Simulation summary

Crystal & Space group & System & Method & Computed band gap [eV] & lab value \\
\hline
MnGa$_4$ & Im$\bar{3}$m & -1% equibiaxial strain in (001) & DFT-LDA & 0.00 & unstrained MnGa4 (Im-3m): band gap = 0 eV (a metal, no gap) \\
Ba2SrAg & P4mm & on the lattice of Ba2SrZn & HSEsol+SOC & 0.00 & - \\
GaAlAsSb & P3m1 & -3.6% (0001) biaxial strain, out-of-plane dimension fixed & DFT (PBEsol) & 0.22 & - \\
La2Br4ICl & Amm2 & +2.4% shear strain between [010] and [100] & DFT (PBEsol) & 2.37 & - \\